DFT results

According to PBE, Al₂NiCo in P4/mmm has a N(E) within ~0.4 eV of EF of 0.578 states/eV per atom, a DOS spin polarization near EF of 0.71 % and a largest single-site spin moment (m_max) of 0.233 Bohr magnetons.
At the PBEsol level, ordered Na₁.₇₅Li₀.₂₅Se in P-43m shows a B0 of 26 GPa.
At the PBEsol level, Al₂CaSi₂ in P-3m1 shows a lattice parameter a of 4.129 angstrom, a c of 6.976 angstrom, a mass density of 2.422 g/cc and a nearest-neighbor distance averaged over all atoms of 2.600 angstrom. In the lab, it shows a = 4.137, c = 7.131 Å (trigonal Al2CaSi2-type, 298 K, single crystal X-ray diffraction).
According to PBEsol, Heusler Ga₂IrLi has a lattice parameter a of 6.016 angstrom, a mass density of 10.33 g/cc, a nearest-neighbor distance averaged over all atoms of 2.605 angstrom, a shortest Ga–neighbor distance in the first coordination shell of 2.605 angstrom and a maximum distance from Ga to its first-shell neighbors of 2.605 angstrom. In the lab, Ga2IrLi (Fm-3m) shows a = 6.032 Å (295 K, powder X-ray diffraction).
According to PBEsol, Co₂LaB₂ in I4/mmm has an out-of-plane (c-axis) ρλ product of 10.78 10⁻¹⁶ Ω m².
According to revTPSS, Cd2SSe in P-4m2 has a volume of 27.4 A^3/atom.
At the revTPSS level, MgNaAs in P4/nmm shows a volume of 23.1 A^3/atom. Experiment gives MgNaAs (P4/nmm) a volume of 23.18 Å³/atom (diffraction).
At the r2SCAN level, GaAlSb2 in P-4m2 (+2.4% biaxial strain in the (001) plane, other dimensions held) (remark: doubtful) shows an effective mass of electrons of 0.05 m0.
According to PBEsol, ordered Hf₀.₅Zr₀.₅C in P-6m2 has a N(E) within ~0.2 eV of EF of 0.095 states/eV per atom.
At the PBEsol level, Pb₃Ag in Pm-3m shows an isotropic aggregate VS of 1.004 km s⁻¹ and a Debye temperature from elastic wave velocities of 113.5 K.
According to PBEsol, wurtzite boron phosphide (at 4 GPa) has a c13 of 37.27 GPa, a c33 of 493.1 GPa, a c44 of 136.1 GPa, a Poisson's ratio (Voigt–Reuss–Hill average) of 0.150, an aggregate compressional wave velocity VP of 11.54 km s⁻¹ and an isotropic aggregate VS of 7.405 km s⁻¹. Experimentally, BP (F-43m) at ambient pressure has a Poisson's ratio of 0.19.
According to PBEsol, GaCaC in P4/nmm has a heat of formation of 0.34 eV atom⁻¹.